DFT results

DFT (r2SCAN) run on CsSiF₅ (space group #44) finished: cell volume per atom = 22.1 Å^3/atom
DFT (r2SCAN) run on V5W7 (space group C2/m) finished: cell volume per atom = 14.8 Å^3/atom
DFT (r2SCAN) run on cubic double perovskite barium yttrium tantalate finished: cell volume per atom = 15.1 Å^3/atom
DFT (r2SCAN) run on Al₄CuPdSc₂ (space group #38) finished: cell volume per atom = 16.8 Å^3/atom
DFT (r2SCAN) run on Al₄Au₂Zr₃ (space group #12) finished: cell volume per atom = 18.3 Å^3/atom
DFT (r2SCAN) run on AlGa₂Zr₂ (space group #43) finished: cell volume per atom = 18.1 Å^3/atom
r2SCAN+U+rVV10 run on MnHgBr₃ (space group #12) finished: cell volume per atom = 27.8 Å^3/atom
r2SCAN+U run on NiCuAg₂F₆ (space group #14) finished: cell volume per atom = 12.2 Å^3/atom
DFT (r2SCAN) run on anticotunnite sodium monosulfide finished: cell volume per atom = 21.1 Å^3/atom [experiment: Na2S (Fm-3m): volume = 23.39 Å³/atom (diffraction)]
DFT (r2SCAN) run on ZnHfGe₂ (space group #129) finished: cell volume per atom = 16.9 Å^3/atom
r2SCAN+rVV10 run on CsCuMnSe2 (space group Cmme) finished: cell volume per atom = 26.6 Å^3/atom
DFT (r2SCAN) run on GaMoNi₂ (space group #123) finished: cell volume per atom = 12.4 Å^3/atom
DFT (r2SCAN) run on ZnPdSc₄ (space group #123) finished: cell volume per atom = 20.5 Å^3/atom
DFT (r2SCAN) run on Pt₂MgBa₂ (space group #72) finished: cell volume per atom = 30.0 Å^3/atom
r2SCAN+rVV10 run on Sn3Te4 (space group C2/m) finished: cell volume per atom = 31.8 Å^3/atom
DFT (r2SCAN) run on Al₅Ga₄Zn (space group #47) finished: cell volume per atom = 16.3 Å^3/atom